Calculated properties

| formula | symmetry | observed | method | atomic volume [A^3/atom] |
|---|---|---|---|---|
| ordered Hf0.5Ti0.5O2 | C2/m | - | PET-OMAD-S (machine-learned potential) | 12.6 |
| stannite Cu2CdSnSe4 | I-42m | volume = 24.26 Å³/atom (diffraction) | PET-MAD-S 1.6+D3(BJ) (machine-learned potential) | 24.1 |
| fcc Ta | - | Ta (P-421m): volume = 18.44 Å³/atom (295 K, diffraction) | DFT (r2SCAN) | 18.7 |
| HfSnO4 | P-421m | - | DFT (r2SCAN) | 12.3 |